Calculated properties

BaPbHf2O6 [P4/mmm] was studied in DFT (PBE), where its crystal density equals 9.018 g/cc, its mean nearest-neighbor separation equals 2.262 angstrom, its a equals 4.188 angstrom, its c equals 8.372 angstrom and its mean bond length between the Pb site and its 12 nearest neighbours equals 2.955 angstrom.
Pb2SnCd2S5 [R3m, #160] was studied in DFT (PBEsol), where its crystal density equals 6.680 g/cc, its mean nearest-neighbor separation equals 2.797 angstrom, its a equals 4.020 angstrom, its c equals 48.92 angstrom and its mean bond length between the Cd site and its 6 nearest neighbours equals 2.737 angstrom.
GaAl2Sb3 [P3m1, #156] was studied in DFT (PBE), where its crystal density equals 4.483 g/cc, its mean nearest-neighbor separation equals 2.695 angstrom, its a equals 4.405 angstrom, its c equals 10.78 angstrom and its mean bond length between the Sb site and its 4 nearest neighbours equals 2.696 angstrom.
Within DFT (r2SCAN), Cd2Sn2AsP3 [Cm, #8] is found to have a crystal density of 4.966 g/cc, a mean nearest-neighbor separation of 2.529 angstrom, an a of 11.80 angstrom, a length of lattice vector b of 8.442 angstrom, a c of 8.460 angstrom and a lattice parameter β (conventional cell) of 90.15 degrees.
Within DFT (PBE), Sr2TiHfO6 [Amm2, #38] is found to have a crystal density of 6.169 g/cc, a mean nearest-neighbor separation of 2.078 angstrom, an a of 7.987 angstrom, a length of lattice vector b of 5.760 angstrom, a c of 5.822 angstrom and a mean bond length between the Hf site and its 6 nearest neighbours of 2.061 angstrom.
Within DFT (r2SCAN), Cu2SnWO6 [R-3, #148] is found to have a crystal density of 7.939 g/cc, a mean nearest-neighbor separation of 1.965 angstrom, an a of 5.226 angstrom, a c of 13.95 angstrom and a mean radius of the first coordination shell around the copper site of 2.254 angstrom.
Within DFT (PBEsol), half-Heusler YPdBi is found to have a crystal density of 9.243 g/cc, a mean nearest-neighbor separation of 2.868 angstrom, an a of 6.623 angstrom and a mean bond length between the Pd site and its 8 nearest neighbours of 2.868 angstrom. Measurements on it find a = 6.64 Å.
Within DFT (PBEsol), ordered Sn0.5Si0.5O2 [F-43m, #216] is found to have a crystal density of 2.603 g/cc, a mean nearest-neighbor separation of 1.664 angstrom, an a of 8.132 angstrom and a mean bond length between the Sn site and its 4 nearest neighbours of 1.906 angstrom.
IrNi3GeSi3 [Pm, #6] was studied in DFT (PBEsol), where its crystal density equals 8.495 g/cc, its mean nearest-neighbor separation equals 2.317 angstrom, its a equals 5.223 angstrom, its length of lattice vector b equals 3.385 angstrom, its c equals 5.806 angstrom and its lattice parameter β (conventional cell) equals 90.13 degrees.
ZrSiO4 [P-421m] was studied in DFT (PBE), where its crystal density equals 4.859 g/cc, its mean nearest-neighbor separation equals 1.846 angstrom, its a equals 4.550 angstrom, its c equals 6.052 angstrom and its mean bond length between the Zr site and its 6 nearest neighbours equals 2.093 angstrom. In the lab, ZrSiO4 (zircon, I41/amd) shows a density of 4670 kg/m³.
Within rev-vdW-DF2, HgGe2SnTe5 [P3m1, #156] is found to have a crystal density of 7.092 g/cc, a mean nearest-neighbor separation of 2.957 angstrom, an a of 4.292 angstrom, a c of 16.18 angstrom and a mean bond length between the Hg site and its 6 nearest neighbours of 3.026 angstrom.
Within DFT (PBEsol), LiCaZn2 [F-43m] is found to have a crystal density of 4.024 g/cc, a mean nearest-neighbor separation of 2.878 angstrom, an a of 6.645 angstrom and a mean bond length between the Zn site and its 8 nearest neighbours of 2.878 angstrom.
W3TiSSe7 [P3m1] was studied in PBE+D3(BJ), where its crystal density equals 8.290 g/cc, its mean nearest-neighbor separation equals 2.517 angstrom, its a equals 3.297 angstrom, its c equals 25.20 angstrom and its mean bond length between the Ti site and its 6 nearest neighbours equals 2.524 angstrom.
Ti3Mo3C2P4 [P-3m1, #164] was studied in DFT (r2SCAN), where its crystal density equals 6.011 g/cc, its mean nearest-neighbor separation equals 2.347 angstrom, its a equals 3.168 angstrom, its c equals 18.41 angstrom and its mean bond length between the P site and its 6 nearest neighbours equals 2.469 angstrom.
Ge2OF2 [C2/m, #12] was studied in r2SCAN+rVV10, where its crystal density equals 4.277 g/cc, its mean nearest-neighbor separation equals 1.912 angstrom, its a equals 8.625 angstrom, its length of lattice vector b equals 7.672 angstrom, its c equals 4.755 angstrom and its lattice parameter β (conventional cell) equals 100.4 degrees.
Within DFT (LDA), HfAlTaN3 [P3m1, #156] is found to have a crystal density of 11.85 g/cc, a mean nearest-neighbor separation of 2.104 angstrom, an a of 3.033 angstrom, a c of 7.535 angstrom and a mean bond length between the Al site and its 6 nearest neighbours of 2.073 angstrom.
Within rev-vdW-DF2, SrPbPI [R3m, #160] is found to have a crystal density of 5.680 g/cc, a mean nearest-neighbor separation of 3.022 angstrom, an a of 4.331 angstrom, a c of 24.44 angstrom and a mean bond length between the P site and its 6 nearest neighbours of 2.951 angstrom.
chalcopyrite LiInSe2 was studied in DFT (PBEsol), where its crystal density equals 4.504 g/cc, its mean nearest-neighbor separation equals 2.543 angstrom, its a equals 5.944 angstrom and its mean bond length between the Li site and its 4 nearest neighbours equals 2.526 angstrom. Experiment gives it a = 5.807, c = 11.81 Å (powder). Experiment gives LiInSe2 (orthorhombic, Pna21) a density of 4.47 g/cm³.
Within DFT (PBEsol), NbMoN2 [P-3m1] is found to have a crystal density of 8.842 g/cc, a mean nearest-neighbor separation of 2.178 angstrom, an a of 2.867 angstrom, a c of 5.721 angstrom and a mean bond length between the Nb site and its 6 nearest neighbours of 2.207 angstrom.
AgGaTe2 [I-42d, #122] was studied in DFT (PBE), where its crystal density equals 5.678 g/cc, its mean nearest-neighbor separation equals 2.711 angstrom, its a equals 6.406 angstrom, its c equals 12.34 angstrom and its mean bond length between the Te site and its 4 nearest neighbours equals 2.741 angstrom. Experimentally, it has a density of 6.05 g/cm³ (chalcopyrite, X-ray) and a = 6.301, c = 11.96 Å (chalcopyrite, 298 K).
CdHgMg3Se5 [Imm2] was studied in DFT (PBE), where its crystal density equals 4.600 g/cc, its mean nearest-neighbor separation equals 2.617 angstrom, its a equals 4.321 angstrom, its length of lattice vector b equals 4.321 angstrom, its c equals 30.19 angstrom and its mean bond length between the Mg site and its 4 nearest neighbours equals 2.601 angstrom.
Within DFT (PBEsol), NaPb [P4/mmm, #123] is found to have a crystal density of 6.989 g/cc, a mean nearest-neighbor separation of 3.320 angstrom, an a of 3.320 angstrom, a c of 4.961 angstrom and a mean bond length between the Pb site and its 12 nearest neighbours of 3.384 angstrom.
AgH2N [P42/ncm] was studied in PBE+D3(BJ), where its crystal density equals 5.714 g/cc, its mean nearest-neighbor separation equals 1.398 angstrom, its a equals 4.001 angstrom, its c equals 8.995 angstrom and its mean bond length between the Ag site and its 8 nearest neighbours equals 2.556 angstrom.
Within DFT (PBE), TlO4Cl [F-43m, #216] ((001) in-plane biaxial strain of +3%) is found to have a crystal density of 4.117 g/cc, a mean nearest-neighbor separation of 1.757 angstrom, a shortest bond length from O to its first coordination sphere of 1.473 angstrom, a first-shell O bond distance (max.) of 1.473 angstrom and a strain along the (001) plane normal of -2.757 %. In the lab, unstrained TlO4Cl (orthorhombic, Pnma) shows a density of 4.89 g/cm³.
SbTeI [P2_1/c, #14] was studied in PBE+D3(BJ), where its crystal density equals 5.752 g/cc, its mean nearest-neighbor separation equals 2.919 angstrom, its length of lattice vector b equals 8.513 angstrom, its c equals 7.436 angstrom, its lattice parameter β (conventional cell) equals 110.6 degrees and its mean bond length between the Sb site and its 4 nearest neighbours equals 3.017 angstrom. Experiment gives SbTeI (Pnma) a density of 5.96 g/cm³ (298 K, X-ray).
Within DFT (PBE), L10 FeNi [P4/mmm] is found to have a crystal density of 8.426 g/cc, a mean nearest-neighbor separation of 2.510 angstrom, an a of 2.510 angstrom, a c of 3.583 angstrom and a mean bond length between the Ni site and its 12 nearest neighbours of 2.518 angstrom. When it is measured, a = 2.533, c = 3.582 Å (tetrataenite, X-ray diffraction). When FeNi (tetrataenite, P4/mmm) is measured, the density is 8.275 g/cm³ (calculated from cell).
ZrSi [Cmmm, #65] was studied in DFT (PBE), where its crystal density equals 5.430 g/cc, its mean nearest-neighbor separation equals 2.741 angstrom, its a equals 3.927 angstrom, its length of lattice vector b equals 4.857 angstrom, its c equals 3.825 angstrom and its mean bond length between the Zr site and its 12 nearest neighbours equals 2.985 angstrom. Experiment gives ZrSi (phase not stated) a density of 5.56 g/cm³ (X-ray).
Within DFT (PBEsol), Li2O [Pn-3m, #224] is found to have a crystal density of 1.401 g/cc, a mean nearest-neighbor separation of 1.792 angstrom, an a of 4.137 angstrom and a mean bond length between the Li site and its 2 nearest neighbours of 1.792 angstrom. As measured, Li2O (Fm-3m) has a density of 2013 kg/m³ (298 K).
Within DFT (PBEsol), NaAuH2O2 [Pm, #6] is found to have a crystal density of 6.530 g/cc, a mean nearest-neighbor separation of 1.446 angstrom, an a of 3.124 angstrom, a length of lattice vector b of 3.591 angstrom, a c of 5.884 angstrom and a lattice parameter β (conventional cell) of 102.0 degrees.
TiMoS2Se2 [P3m1, #156] was studied in rev-vdW-DF2, where its crystal density equals 5.249 g/cc, its mean nearest-neighbor separation equals 2.461 angstrom, its a equals 3.350 angstrom, its c equals 11.91 angstrom and its mean bond length between the Mo site and its 6 nearest neighbours equals 2.503 angstrom.
Within DFT (PBE), Rh3Pd2Ni2 [R3m, #160] is found to have a crystal density of 11.10 g/cc, a mean nearest-neighbor separation of 2.630 angstrom, an a of 2.703 angstrom, a c of 45.32 angstrom and a mean bond length between the Rh site and its 12 nearest neighbours of 2.697 angstrom.
Zr2SiO3 [P-6m2] was studied in DFT (PBEsol), where its crystal density equals 5.536 g/cc, its mean nearest-neighbor separation equals 2.266 angstrom, its a equals 3.053 angstrom, its c equals 9.606 angstrom and its mean bond length between the Si site and its 14 nearest neighbours equals 2.950 angstrom.